Computed values

crystal; space group; case; functional; remark; volume per atom [Å3/atom]; measured
ZnCo2Ga; #225; -; HISS; -; 11; -
SrAgBi; #109; at 2 GPa; HSE06; -; 30; SrAgBi (P63/mmc) at ambient pressure: volume = 29.10 Å³/atom (diffraction)
FeN4; P-1; -; SevenNet-l3i5 (machine-learned potential); doubtful: it relaxed to a cell whose proportions differ from the given one's by over 8%; 7; -
Ag2CdSiSe2S2; Pc; -; PET-OMat-S (machine-learned potential); -; 25; -
Cd3ZnS4; #160; -; r2SCAN; -; 24; -
InB3P3As; P3m1; -; LDA; -; 15; -
B2 MgLa; -; -; HISS; -; 32; volume = 31.17 Å³/atom (diffraction)
CdPbSn2Te4; P2/m; -; PET-OMAD-S (machine-learned potential); -; 31; -
Heusler TiCo2Al; #225; under uniaxial strain of +2% in the [110] direction; PBEsol; -; 12; -
Mg3GaN3; #123; -; TPSS; -; 12; -
MgZn4Se4Te; Imm2; -; r2SCAN; -; 25; -
Mg3Au2Cu; #65; -; r2SCAN; -; 17; -
chalcopyrite AgInS2; I-42d; -3% biaxial strain in the (001) plane; PET-OMat-S (machine-learned potential); -; 25; unstrained AgInS2 (I-42d): volume = 24.16 Å³/atom (diffraction)
fergusonite lanthanum orthoniobate; -; under uniaxial strain of +0.8% in the [001] direction; PBEsol; -; 14; unstrained LaNbO4 (C2/c): volume = 13.85 Å³/atom (diffraction)
CaZn3Ge; #99; -; PBEsol; -; 18; -
Ga4PAs3; #121; -; PBEsol; -; 22; -
IrNiCu; #107; at 5 GPa; HSE06; -; 12; -
SbNS2F6; #12; at 2 GPa; rVV10; -; 15; -
SrAu2Zn2; #139; -; rev-vdW-DF2; -; 22; -
InGa5Bi6; P3m1; -; BEEF-vdW; -; 36; -
Ru2Rh; I4/mmm; -; r2SCAN+SOC; -; 14; -
CdMnS2; Pmm2; -; r2SCAN+rVV10; not the ground state; 23; -
HgZnTe2; I-42d; at 4.5 GPa; MACE-MPA-0 (machine-learned potential); -; 30; -
ScGa4AlSb6; #156; -; PBEsol; -; 30; -
Sc2Mg; #63; -; r2SCAN; -; 24; -
LuAu2In2; I4/mmm; -; r2SCAN; -; 22; -
LaCo2Ga2; #139; -; r2SCAN; -; 17; -
NbPt3; #221; +1% equibiaxial strain in (001); BEEF-vdW; -; 16; unstrained NbPt3 (P21/m): volume = 15.35 Å³/atom (diffraction)
Ag2HfBr5Cl; #8; -; PET-OMAD-S+D3(BJ) (machine-learned potential); -; 26; -
TlCdInBr6; P312; -; LDA; doubtful: it relaxed to a cell whose proportions differ from the given one's by over 8%; 30; -
inverse Heusler Mn2CoSi; F-43m; -; r2SCAN; doubtful; 11; -
rock-salt TiN; Fm-3m; -2.4% biaxial strain in the (111) plane; r2SCAN; -; 9; unstrained TiN (Fm-3m): volume = 9.51 Å³/atom (diffraction)